Calculated properties

Calculations on BaPb2Sn3O9 (P4/mmm) (+3% biaxial strain in the (001) plane, other dimensions held) with DFT (PBE) (remark: doubtful: the gap is so narrow that the bands may be crossed or inverted) yield a calculated VBM–CBM gap of 0.13 eV.
Calculations on zincblende gallium(III) phosphide (F-43m) (biaxially strained by +2.4% in the (001) plane, cell otherwise fixed) with GW (G₀W₀@PBE) yield a calculated VBM–CBM gap of 1.81 eV. Experiment gives unstrained GaP (F-43m) a band gap of 2.26 eV (300 K).
With DFT (LDA), we obtain for Pb2TiSnO6 (P4mm) (-3.6% uniaxial strain along [001]) a calculated VBM–CBM gap of 2.50 eV.
With hybrid DFT (HSE06), we obtain for tetragonal ordered Ge0.75Si0.25 (P-4m2) a calculated VBM–CBM gap of 0.78 eV.
With WC, we obtain for cubic perovskite barium titanium oxide a calculated VBM–CBM gap of 1.71 eV. Experiment gives it a band gap of 3.41 eV (thermal gap from high-temperature equilibrium conductivity (above 600 C), conductivity minimum vs PO2).
Calculations on InAlPAs (Pm) with mBJ yield a calculated VBM–CBM gap of 1.77 eV.
With HSE06@PBE, we obtain for Li2AsPS6 (Cm) (+3% biaxial strain in the (100) plane, other dimensions held) a calculated VBM–CBM gap of 2.59 eV.
Calculations on tetragonal lutetium niobate (P-4m2) with HSE03 yield a calculated VBM–CBM gap of 2.78 eV.
Calculations on tetragonal ordered W0.5Mo0.5O3 (P4/mmm) (P = 4 GPa) with AM05+U yield a calculated VBM–CBM gap of 0.20 eV.
With DFT (LDA), we obtain for orthorhombic Zn3Al2Ge3N8 (Cmm2) ((001) biaxial strain, ε = +1.5%) a calculated VBM–CBM gap of 0.00 eV.
Calculations on Ba2ZrPbO6 (P4/mmm) (+2% uniaxial strain along [110]) with HSE06@PBE yield a calculated VBM–CBM gap of 1.62 eV.
Calculations on trigonal CdGeSb2Te5 (P3m1) with PBE0@PBE (remark: doubtful: the step to a band edge, which was taken from another method's bands, may not hold here) yield a calculated VBM–CBM gap of 0.82 eV.
With PBE0@PBE, we obtain for 4H-SiC (P63mc) (+2.4% uniaxial strain along [1-100], other dimensions held) a calculated VBM–CBM gap of 3.71 eV. In experiments on unstrained SiC (4H polytype, P63mc), the band gap is 3.26 eV.
Calculations on NiO (R-3m) (+3% biaxial strain in the (0001) plane, other dimensions held) with AM05 yield a calculated VBM–CBM gap of 0.48 eV. Measurements on unstrained NiO (R-3m) find a band gap of 4.0 eV (powder, O K-edge x-ray emission and absorption).
Calculations on tetragonal lithium tantalum niobium oxide (Li2TaNbO6) (P4mm) with DFT (PBEsol) yield a calculated VBM–CBM gap of 1.78 eV.
With GW (G₀W₀@PBE), we obtain for trigonal BeZnSeTe (P3m1) a calculated VBM–CBM gap of 2.18 eV.